Calculated properties

formula & symmetry & system & functional & remark & result & experiment \\
\hline
Sn$_2$GeSiO$_8$ & Pm, No. 6 & -1.5% biaxial strain in the (001) plane & PBEsol & - & volume per atom 10.2 Å3/atom & - \\
Ba$_2$OS & R$\bar{3}$m, No. 166 & +2% biaxial strain in the (0001) plane & PBEsol & - & a 4.232 Å; lattice parameter c 20.25 Å; crystallographic density D$_x$ 5.117 g/cm^3; average nearest-neighbor distance ⟨d$_{NN}$⟩ 2.911 Å; minimum distance from Ba to its nearest neighbors 2.846 Å; largest Ba–ligand distance in the first coordination shell 3.105 Å & - \\
Mo$_3$WO$_8$ & P2/m, No. 10 & - & LDA & - & density of states N(E) averaged over approximately E$_F$ ± 0.4 eV 0.346 states/eV per atom & - \\
MgSr$_2$BaGe$_2$O$_8$ & P$\bar{3}$m1, No. 164 & on the lattice of BaSr2MgSi2O8 & HSE06@PBE & - & theoretical lowest direct bandgap 5.769 eV & - \\
ZnCdMg$_2$O$_4$ & Pm, No. 6 & - & PBEsol & doubtful & mean electronic dielectric constant ε$_∞$ 4.179; long-wavelength index of refraction (isotropic average) 2.044 & - \\
GaIn$_2$P$_3$ & Cc, No. 9 & - & PBE & - & lowest zone-centre optic mode frequency (negative when imaginary) 55.49 cm^-1 & - \\
Pt$_4$GeSi$_3$ & Cm, No. 8 & +4.5% shear strain between [100] and [001] & PBEsol & - & average nearest-neighbor distance ⟨d$_{NN}$⟩ 2.427 Å; minimum distance from Ge to its nearest neighbors 2.423 Å; largest Ge–ligand distance in the first coordination shell 2.921 Å & - \\
ZrLu$_3$P$_4$ & Pm$\bar{3}$m, No. 221 & - & PBEsol & doubtful & density of states N(E) averaged over approximately E$_F$ ± 0.2 eV 0.194 states/eV per atom & - \\
GaInAs$_2$ & Pmn2$_1$, No. 31 & on the lattice of InGaP2 & r2SCAN & - & hole effective mass (harmonic mean over directions) 0.144 m_0 & - \\
IrMo$_2$ & Fm$\bar{3}$m, No. 225 & - & MACE-MPA-0 (machine-learned potential) & - & volume per atom 17.9 Å3/atom & - \\
Na2AgAl3O6 & C2/c & - & PBEsol & - & conduction-band effective mass 0.40 m_0 & - \\
GaSc$_7$N$_8$ & Cmmm, No. 65 & - & PET-OMAD-S (machine-learned potential) & - & bulk modulus K 191 GPa & - \\
Ni2NBr & P-4m2 & - & LDA & - & volume per atom 14.1 Å3/atom & - \\
body-centered cubic potassium & - & - & PBEsol & doubtful & volume per atom 70.7 Å3/atom & volume = 75.62 Å³/atom (diffraction) \\
Sc3GaN4 & Pmmm & on the lattice of Sc3InN4 & PBE & - & theoretical VBM–CBM gap 0.60 eV & - \\
Sn$_5$S$_2$Te$_3$ & I4/mmm, No. 139 & - & PET-MAD-S 1.6 (machine-learned potential) & without LO-TO splitting & highest phonon wavenumber at q = 0 (without LO–TO splitting) 173 cm^-1 & - \\